Computed values

MACE-MPA-0+D3(BJ) (machine-learned potential) predicts that 1T-hafnium(IV) selenide (+4.5% shear deformation between [1-100] and [0001]) (remark: without LO-TO splitting) has a top optical phonon of 213 cm⁻¹. r2SCAN predicts that Hg2SnSiBi4 [I-4, #82] (remark: without LO-TO splitting) has a top optical phonon of 276 cm⁻¹. PET-OMat-S (machine-learned potential) predicts that Zn2HgCdSe4 [P3m1, #156] (remark: without LO-TO splitting) has a top optical phonon of 212 cm⁻¹. HSE06 gives In5RuLu [P4/mmm, #123] (remark: without LO-TO splitting) a top optical phonon of 207 cm⁻¹. PET-OMat-S (machine-learned potential) predicts that BaSe2S [P-421m, #113] (-2% uniaxial strain parallel to [100]) (remark: without LO-TO splitting) has a top optical phonon of 350 cm⁻¹. MACE-MPA-0 (machine-learned potential) gives Ba3Mg3AsN2H3 [R3] (remark: without LO-TO splitting) a top optical phonon of 1094 cm⁻¹. LDA gives vacancy-ordered double perovskite cesium hexaiodohafnate (remark: without LO-TO splitting) a top optical phonon of 157 cm⁻¹. SG4 predicts that BiSbO4 (bismuth antimonate) [I41/a, #88] (remark: without LO-TO splitting) has a top optical phonon of 690 cm⁻¹. When BiSbO4 (C2/c) is measured, the highest zone-centre phonon is 783 cm⁻¹ (powder, Raman). PBEsol predicts that double perovskite Ba2ScNbO6 [Fm-3m] (remark: without LO-TO splitting) has a top optical phonon of 792 cm⁻¹. PET-OMAD-S (machine-learned potential) predicts that MoCa2O5 [C2, #5] (under 3 GPa) (remark: without LO-TO splitting) has a top optical phonon of 797 cm⁻¹. SevenNet-0 (machine-learned potential) gives Al3NiRu2 [P-3m1, #164] (+4.5% (0001) biaxial strain, out-of-plane dimension fixed) (remark: without LO-TO splitting) a top optical phonon of 254 cm⁻¹. LDA gives MgPd2Cu [Fm-3m] (remark: without LO-TO splitting) a top optical phonon of 304 cm⁻¹. r2SCAN predicts that Ga2AgLiTe4 [I-4, #82] (remark: without LO-TO splitting) has a top optical phonon of 314 cm⁻¹. r2SCAN predicts that InRh2Mg [Fm-3m, #225] (remark: without LO-TO splitting) has a top optical phonon of 283 cm⁻¹. PET-OMAD-S (machine-learned potential) predicts that Cd5SSe3Te [R3m, #160] (under 4 GPa) (remark: without LO-TO splitting) has a top optical phonon of 301 cm⁻¹. PET-OMat-S (machine-learned potential) gives Pt4Mo [I4/m, #87] (remark: without LO-TO splitting) a top optical phonon of 166 cm⁻¹. r2SCAN predicts that RuMn2Ti2 [R-3m, #166] (remark: doubtful; without LO-TO splitting) has a top optical phonon of 268 cm⁻¹. HSE06 predicts that MnP-type nickel monosilicide [Pnma, #62] (+2% (100) biaxial strain, out-of-plane dimension fixed) (remark: without LO-TO splitting) has a top optical phonon of 394 cm⁻¹. As measured, NiSi (Pnma) has a highest zone-centre phonon of 398 cm⁻¹ (film, Raman scattering at room temperature). LDA predicts that NO2 (nitrogen(IV) oxide) [P-1, #2] (under 2 GPa) (remark: without LO-TO splitting) has a top optical phonon of 1779 cm⁻¹. In the lab, NO2 (Im-3) at ambient pressure shows a highest zone-centre phonon of 1724 cm⁻¹ (Raman). LDA gives TaF4 (tantalum(IV) fluoride) [I4/mmm, #139] (ε_biax = -3% in the (001) plane) (remark: without LO-TO splitting) a top optical phonon of 711 cm⁻¹. PET-OMAD-S (machine-learned potential) gives BeSe (beryllium selenide) [P42/mnm, #136] (remark: without LO-TO splitting) a top optical phonon of 573 cm⁻¹. Measurements on BeSe (F-43m) find a highest zone-centre phonon of 501 cm⁻¹ (film, Raman scattering). rev-vdW-DF2 gives NaSnN [P63mc] (remark: without LO-TO splitting) a top optical phonon of 512 cm⁻¹. EAM (force field) gives Ag2Pt5Pd [Immm, #71] (+0.8% uniaxial strain parallel to [001]) (remark: without LO-TO splitting) a top optical phonon of 220 cm⁻¹. PBEsol gives Sr6HfO8 [Fm-3m] (remark: without LO-TO splitting) a top optical phonon of 575 cm⁻¹. LDA gives AlGa2AgLa [I-4m2, #119] (remark: without LO-TO splitting) a top optical phonon of 266 cm⁻¹. HSEsol gives Ga2Cu2ScY [P-3m1, #164] (remark: without LO-TO splitting) a top optical phonon of 247 cm⁻¹. SevenNet-0 (machine-learned potential) predicts that Bi2Mn2Ca [I4/mmm, #139] (under 0.5 GPa) (remark: without LO-TO splitting) has a top optical phonon of 190 cm⁻¹. PBEsol predicts that chalcopyrite zinc germanium diarsenide (ε_biax = +1.2% in the (001) plane) (remark: without LO-TO splitting) has a top optical phonon of 264 cm⁻¹. As measured, unstrained ZnGeAs2 (I-42d) has a highest zone-centre phonon of 276 cm⁻¹ (room-temperature micro-Raman). PET-OMAD-S (machine-learned potential) gives VSrNO2 [Ima2, #46] (remark: doubtful: it relaxed to a cell whose proportions differ from the given one's by over 8%; without LO-TO splitting) a top optical phonon of 872 cm⁻¹. SevenNet-0 (machine-learned potential) predicts that In4NPAs2 [R3m, #160] (+2% uniaxial strain parallel to [1-100]) (remark: without LO-TO splitting) has a top optical phonon of 462 cm⁻¹. PBEsol predicts that NiPtCuW [I-4m2, #119] (remark: without LO-TO splitting) has a top optical phonon of 232 cm⁻¹. MACE-MPA-0 (machine-learned potential) predicts that CoKCs2H6 [Fm-3m, #225] (remark: without LO-TO splitting) has a top optical phonon of 1685 cm⁻¹.